Simulation summary

Task: estimate the LAK result for Ti₃STe₅ (space group #156) (+3% biaxial strain in the (0001) plane).
Answer: DOS within ~0.2 eV of EF 0.480 states/eV per atom

Task: estimate the r2SCAN meta-GGA result for intermetallic Pd₄In₃ (space group #148).
Answer: a-axis length 12.17 Å, c-axis lattice parameter 5.614 Å, ρ 10.66 g/cm3, nearest-neighbor distance averaged over all atoms 2.740 Å, shortest Pd nearest-neighbour distance 2.735 Å and d_max from Pd to its first coordination shell 3.541 Å

Q: What does r2SCAN meta-GGA give for intermetallic Ti₃Re₈Al (space group #156)?
A: The mean atomic volume is 16.0 Å³ per atom.

Task: estimate the MACE-MPA-0 (machine-learned potential) result for intermetallic MnCdAl₂ (space group #139) (remark: not the ground state).
Answer: C44 14.29 GPa and Poisson's ratio (Voigt–Reuss–Hill average) 0.356

Q: What does r2SCAN meta-GGA give for Tl2CaPbBr6 (space group Fm-3m)?
A: The mean atomic volume is 38.4 Å³ per atom.

Task: estimate the HSE06 hybrid DFT result for PdNi₇Ge₄ (palladium nickel germanide) (space group #164) (remark: doubtful: it includes the strain energy of another functional's geometry).
Answer: formation energy -0.34 eV atom⁻¹

Task: estimate the r2SCAN meta-GGA result for intermetallic MnCoPt₂Ni₂ (space group #3).
Answer: total magnetic moment per atom 0.00 μ_B/atom

Task: estimate the DFT (PBEsol) result for intermetallic NdPd₂Sn₂ (space group #139).
Answer: mean atomic volume 22.2 Å³ per atom

Task: estimate the rVV10 result for HfTaNb₂S₈ (hafnium tantalum niobium sulfide) (space group #12) (+3% biaxial strain in the (100) plane).
Answer: DOS within ~0.4 eV of EF 0.460 states/eV per atom, total energy per atom referenced to zero strain 19.21 meV per atom and mean biaxial stress (tension positive) 4.644 GPa

As measured, LaNiO3 (R-3c) has a volume of 11.25 Å³/atom (diffraction).
Task: estimate the HSE06 hybrid DFT result for rhombohedral perovskite LaNiO₃.
Answer: mean atomic volume 11.0 Å³ per atom

Task: estimate the CHGNet 0.3.0 (machine-learned potential) result for KErS₂ (potassium erbium sulfide) (space group #194).
Answer: bulk modulus B 41 GPa

Task: estimate the r2SCAN+D3(BJ) result for C20H14N2S6 (space group P21/c).
Answer: lowest optical phonon frequency at Γ (imaginary shown as negative) 29.37 cm⁻¹

Task: estimate the optB88-vdW result for C₄H₄N₈ (space group #14).
Answer: calculated direct band gap 2.474 eV

Task: estimate the rVV10+SOC result for intermetallic IrNi₅ (space group #189) (at 16 GPa).
Answer: DOS within ~0.2 eV of EF 1.627 states/eV per atom, maximum local spin moment 0.597 μ_B and maximum absolute local orbital moment 0.058 μ_B

Q: What does DFT (PBEsol) give for Mg2SnSiN4 (space group I-4) (+1% uniaxial strain along [001])?
A: The ε(0) is 9.4.

Task: estimate the DFT (PBEsol) result for MgCdZn₂S₄ (magnesium cadmium zinc sulfide) (space group #160).
Answer: mean atomic volume 21.4 Å³ per atom